1. dielectric stack of 1.8 nm HfO2 over 0.7 nm SiO2 topped with TaC and containing 1 capping-plane titanium and 2 oxygen-plane nitrogen atoms: PBEsol rigid separation work of separation W_sep 6.16 J m⁻²
2. triclinic KAu(IO3)4 [P-1]: r²SCAN density ρ 5.32 g/cm3, formation energy with respect to competing phases 37 meV per atom, atomization energy per atom 2.83 eV atom⁻¹
3. ZrN/1.8 nm HfO2/0.7 nm SiO2 gate stack (cap plane: 1 Ti, O-plane vacancies: 3, contact-plane vacancies: 4): drift-diffusion with the PBEsol/HSE06 barrier threshold voltage (Vt) -0.0232 V, channel carrier density ns 11.5 10¹²/cm²
4. Ir4Cd2B3 [P-3m1]: r²SCAN+rVV10 atomic volume 13.7 Å³ per atom
5. Ge, doped with 10^20.35 cm⁻³ Ga, grown at 550 °C: VASP (PBEsol with hybrid band edges) log10 hole carrier concentration (cm-3) 20.35
6. orthorhombic Ba8Ge8H3 [Cmm2], (0 0 1) surface: r²SCAN+rVV10 surface energy σ 0.35 J m⁻²
7. triclinic InSnF3 (indium tin fluoride) [P-1]: r²SCAN, averaged at 300 K direction-averaged hole mass 1.03 mₑ
8. ThPb [Fm-3m]: r²SCAN atomic volume 34.0 Å³ per atom [experiment: ThPb (I41/amd): volume = 29.15 Å³/atom (diffraction)]
9. InSbO4 [I41md]: r²SCAN+rVV10 net magnetic moment μ 0.00 μB/atom
10. hexagonal ScNi3Ru3P4 (scandium nickel ruthenium phosphide) [P-6m2]: r²SCAN net magnetic moment μ 0.00 μB/atom
11. CaLa2S3F2 [I4/mmm], (114) surface: r²SCAN surface energy σ 0.74 J m⁻²
12. defect complex of a threefold-coordinated vacancy with adjacent tantalum and aluminum impurities in HfO2 at Δμ(O) = −3 eV: VASP (HSE06 single points, Freysoldt) adiabatic detrapping energy of the first captured electron 1.73 eV, defect correlation energy U 0.0733 eV, EB 0.857 eV
13. orthorhombic Rb2CdO2 (rubidium cadmium oxide) [Pbcn]: HSE06 calculated smallest direct band-gap energy Eg,dir 2.71 eV
14. Cu3Pd/Cu(111) at +1.5% strain, 400 °C, 100 Pa: RPBE lowest energy of exchange with the subsurface layer 0.13 eV, Ea(O + H) 0.85 eV
15. Si: the Si(001) surface with 1 Sb, 1 Si and 3 H added, structure 2c6929: r²SCAN energy relative to the initial configuration -2.27 eV
16. CsRbPtGe [P3m1], compare: mixture: BEEF-vdW E_f (BEEF-vdW) -0.299 eV atom⁻¹, standard deviation σ_BEEF of the formation energy E_f 0.168 eV atom⁻¹, ensemble spread of the energy of decomposition into competing phases 74 meV per atom, proportion of ensemble members predicting it to be more stable than the competing-phase mixture 41 %
17. B-doped diamond (C) with a dopant concentration of 10^19.7 cm⁻³, annealed at 700 °C after growth at 1700 °C and a hydrogen pressure of 10^−1 bar: HSE (25% exact exchange, 33% in cubic BN) defect energies in mass action (remark: hydrogen from H2 or its compound with the anion, whichever gives it the lower chemical potential; an upper limit) common logarithm of the compensating charge per cubic centimetre 12
18. orthorhombic niobium dioxide bromide (NbO2Br) [Pbcm]: HSE06 calculated smallest direct band-gap energy Eg,dir 2.78 eV
19. monoclinic Nb2SeS3 [Pm]: r²SCAN+rVV10 heat of formation -1.17 eV atom⁻¹
20. AuCu3-type UGe3: r²SCAN maximum local magnetic moment 1.79 Bohr magnetons, net magnetization 0.00 T, abs(P(EF)) 0.0 %, energy advantage of parallel spin alignment over the best alternative arrangement -91 meV per magnetic atom
21. tetragonal LaMgSnF (lanthanum magnesium tin fluoride) [P4/nmm], ion: Mg, by: vacancy: the learned potential PET-MAD (on structures that it relaxed and DFT didn't) Mg vacancy migration barrier from a machine-learned potential 0.51 eV
22. tetragonal LaAl3Ge (lanthanum aluminum germanide) [I4mm], (1 0 3) surface: PBE surface energy σ 0.69 J m⁻²
23. PbInO2Cl [I4mm]: rev-vdW-DF2 calculated band gap 0.92 eV
24. rhombohedral CuZrGeTe3 [R3m]: r²SCAN+rVV10 heat of formation -0.39 eV atom⁻¹